Simulation summary

PET-MAD-S 1.6 (machine-learned potential) predicts that Li4AsH in I41/a has a compression modulus of 27 GPa. r2SCAN meta-GGA predicts that tetragonal ordered GaAs0.8Sb0.2 in I-4m2, No. 119 has a CBM effective mass of 0.04 m_e. PBE+D3(BJ) predicts that WMo2S6 in Cm (+1.5% uniaxial strain along [010]) has a cell volume per atom of 17 Å³ per atom. r2SCAN meta-GGA predicts that an atomically thin sheet of HfPtS2Te2 (uniaxially strained in-plane by +3%, normal to a shortest lattice vector) (remark: doubtful) has a CBM depth below vacuum of 4.5 eV. DFT (PBEsol) predicts that cubic SrSi2 has a lowest zone-centre optic mode frequency (negative when imaginary) of 61.79 1/cm. HSE03 predicts that LaGdO3 in P3m1 has a magnetic moment of 1.4 Bohr magnetons per atom. DFT-LDA gives an atomically thin sheet of TiSnSSe3 (+3% uniaxial strain along the shortest lattice vector) a density of states N(E) averaged over approximately E_F ± 0.2 eV of 0.242 states/eV per atom, a strain energy of 6.155 meV/atom and a σ_2D (uniaxial, tensile positive) of 1.539 N/m. As measured, SrHfO3 (Pm-3m) has a = 4.08 Å (E2_1 (perovskite type), listed as cubic, diffraction). As measured, SrHfO3 (orthorhombic perovskite, Pnma) has a density of 7.6 g/cm³. DFT (PBEsol) gives cubic SrHfO3 in Pm-3m a D_calc of 7.591 g/cm3 and a unit cell dimension a of 4.096 Å. PBE+D3(BJ) gives Be2BiCl in P3m1 (remark: doubtful) a mean magnitude of the group velocity on the Fermi surface of 3.728 10⁵ m/s. DFT-LDA gives tetragonal ScNO4 in I41/amd, No. 141 an elastic stiffness constant C33 of 528.8 GPa, an elastic stiffness constant C44 of 87.97 GPa, a Poisson's ratio ν_H in the Hill approximation of 0.296, a longitudinal acoustic velocity (polycrystalline average) of 8.274 km/s, a transverse sound velocity v_t of the polycrystalline aggregate of 4.453 km/s and a θ_D from the mean sound velocity of 709.0 K. Experiment gives ScAs (Fm-3m) a band gap of 0 eV (metallic, no gap). LAK gives NaCl-type ScAs a calculated E_g of 0.0 eV. HSE06@PBE gives CuAu-ordered GaAlN2 in P-4m2 (+2% biaxial strain in the (001) plane) a calculated direct gap E_g,dir of 3.835 eV. PET-OMAD-S (machine-learned potential) gives orthorhombic CdHg3STe3 in Pmm2, No. 25 (uniaxial strain ∥ [100]: +2.25%, transverse dimensions constant) a strain energy of 3.201 meV/atom and an applied uniaxial stress (σ > 0 for tension) of 1.402 GPa. In the lab, unstrained K0.5Bi0.5TiO3 (alloy, P4mm) shows an optical gap of 3.01 eV (ceramic, direct, UV-visible). PBEsol+U gives KBiTi2O6 in C2/m (on the lattice of KBiZr2O6) a calculated E_g of 2.6 eV. DFT (PBEsol) predicts that monoclinic Co3Ni2Si10 in C2/m, No. 12 has a density of states N(E) averaged over approximately E_F ± 0.4 eV of 0.204 states/eV per atom. r2SCAN+rVV10 predicts that rhombohedral WSeTe in R3m, No. 160 has a calculated direct gap E_g,dir of 1.470 eV. DFT-LDA gives NaLaSn2O6 in Fm-3m a formation energy of -2.4 eV atom⁻¹. optB88-vdW gives KH2PO3S in Cm (-0.5% biaxial strain in the (010) plane) a calculated direct gap E_g,dir of 4.681 eV. vdW-DF-cx gives orthorhombic ScY2AlN4 in Cmmm, No. 65 (remark: without LO-TO splitting) a highest optical phonon frequency at Γ of 665 1/cm. When CsPbCl3 (Pm-3m) is measured, a = 5.605 Å (diffraction) and the density is 4.168 g/cm³ (cubic perovskite, 323 K, X-ray density). DFT (PBEsol) gives cubic CsPbCl3 in Pm-3m, No. 221 a unit cell dimension a of 5.611 Å, a D_calc of 4.197 g/cm3, an average nearest-neighbor distance of 3.038 Å and a d_min(Pb–any atom) of 2.805 Å. GFN1-xTB (tight binding) gives rhombohedral TiSi3C4 in R3m, No. 160 an elastic stiffness constant C13 of 99.42 GPa, an elastic stiffness constant C33 of 331.8 GPa, an elastic stiffness constant C44 of 64.61 GPa and a Poisson's ratio ν_H in the Hill approximation of 0.291. PET-MAD-S 1.6 (machine-learned potential) gives tetragonal MgScTe2I in I-4m2, No. 119 a formation energy of -1.1 eV atom⁻¹. PET-MAD-S 1.6+D3(BJ) (machine-learned potential) predicts that cubic Li2CuSb in F-43m, No. 216 (biaxially strained by +2% in the (001) plane, cell otherwise fixed) (remark: without LO-TO splitting) has a highest optical phonon frequency at Γ of 350 1/cm. DFT (PBE) predicts that cubic W3Ni in Pm-3m, No. 221 (remark: doubtful: it includes the strain energy of another functional's geometry) has a formation energy of 0.2 eV atom⁻¹.